First-principles data

Compound	Space group	Case	Method	Remark	Result	expt.
B20 FeGe	P213	-	r2SCAN meta-GGA	-	lattice constant a 4.720 Å; density 8.114 g/cm³; mean distance to the nearest neighbour 2.370 Å; mean distance from Ge to its 13 nearest neighbours 2.712 Å	a = 4.701 Å (cubic B20, 290 K)
MgHg₄STe₄(100)	I-4m2, no. 119	9.1 Å thick layer	HSE06 hybrid DFT	-	mean distance to the nearest neighbour 2.697 Å; distance between the film's outermost nuclei 8.261 Å; shortest distance between two atoms 2.483 Å	-
Co₅Cu₂	R-3m, no. 166	-	MEAM (force field)	-	shear modulus (Hill average) 72.51 GPa; Young's modulus (Hill average) 193.4 GPa; elastic constant C11 309.6 GPa; elastic constant C12 145.7 GPa; elastic constant C13 135.5 GPa; elastic constant C33 291.0 GPa	-
Sr₂LaF₈	Immm, no. 71	-	r2SCAN meta-GGA	-	lattice constant a 4.071 Å; lattice constant b 6.144 Å; lattice constant c 12.15 Å; density 5.093 g/cm³; mean distance to the nearest neighbour 2.443 Å; shortest distance between two atoms 2.244 Å	-
SnAt2	P63mc	sheet, 2 layers	r2SCAN+rVV10	-	mean distance to the nearest neighbour 3.263 Å; height between the outermost atoms 11.14 Å; mean spacing of the layers 7.242 Å	-
RhPt₃Al₄	R3, no. 146	Ir-for-Pt substitution (Ir_{Pt}), site fraction 1/12	MS1	doubtful: it includes the strain energy of another functional's geometry	substitution energy 0.7 eV	-
Ag₂Cr₂SiS₆(010)	C2/m, no. 12	10.2 Å thick layer	PET-OMat-S (machine-learned potential)	not the ground state	surface energy 0.6 J/m²	-
wurtzite-stannite Cu2ZnGeS4	Pmn21	-	HSE12s	-	computed widest gap near the Fermi level 2.125 eV; computed gap between filled and empty levels 2.125 eV	band gap 2.07 eV (10 K, polarized absorption)